compound; symmetry; case; experiment; functional; remark; ionization energy [eV]
GaIn3TeSe3; Cm; isolated sheet, 2L; -; HSE06@PBE; doubtful; 5.98
SnGeN2(010); Ima2; 11.7 Å slab; -; PBE0@PBE; -; 5.12
barium selenite(010); P2_1/m; 8.5 Å slab; -; DFT-PBE; -; 5.96
In2GaAl2As5; Cm; (010) surface, 8.3 Å film; -; PW91; -; 5.10
BiSbTe3; C2/m; isolated sheet, 1-layer slab; -; DFT-HSE06; -; 5.36
Zn3STe2(11-20); P3m1; 6.2 Å slab; -; HSE06@PBE; -; 5.99
chalcopyrite zinc tin arsenide(110); -; 6.2 Å slab; -; rSCAN; -; 5.14
orthorhombic zinc chloride(100); -; 12.8 Å slab; -; DFT-PBE; -; 7.09
WMoTe4; Cm; sheet, 2 layers; -; DFT-PBEsol; doubtful; 4.78
AlGa2InAs4(11-20); R3m; 6.2 Å slab; -; AM05; -; 4.98
rubidium fluoride(001); Fm-3m; 5.5 Å slab; -; DFT (LDA); -; 5.99
Al2BP3; I-4m2; (100) surface, 7.2 Å film; -; DFT-PBEsol; -; 5.10
rock-salt magnesium oxide(001); -; 4.2 Å slab; MgO (Fm-3m): ionisation energy 9.1 eV (UPS); DFT-r2SCAN; -; 5.53
AlGaInN3(001); P2_1; 9.8 Å slab; -; PBEsol+D3(BJ); -; 6.11
α-quartz SiO2; P3221; (0001) surface, 5.5 Å film; SiO2 (amorphous): ionisation energy 9.4 eV; PBE0@PBE; -; 10.04
AlGa2PAs2(11-20); P3m1; 7.9 Å slab; -; DFT-PBEsol; -; 5.22
Bi2Sb2SeTe5(010); Cm; 4.3 Å slab; -; DFT-PBEsol; -; 4.89
Ga3In2As4Sb(010); Cm; 8.4 Å slab; -; DFT-PBEsol; -; 4.90
Al2InPAs2(100); Imm2; 8.2 Å slab; -; HSE06@PBE; -; 5.71
GaInP2(11-20); P3m1; 10.0 Å slab; -; HSE06@PBE; -; 5.69
Al2Si2O7; -; (001) film, about 9 Å thick (on the ordered crystal's own axes), with Ga for the outermost Al; -; DFT (LDA); -; 7.09
Sn3S5Se; -; isolated sheet; -; DFT-PBE; doubtful; 6.72
wurtzite zinc oxide(10-10); P6_3mc; 11.2 Å slab; ionisation energy 8 eV ((10-10) face); HSE06@PBE; -; 7.34
orthorhombic barium chloride(010); Pnma; 7.0 Å slab; -; DFT-PBEsol; -; 7.06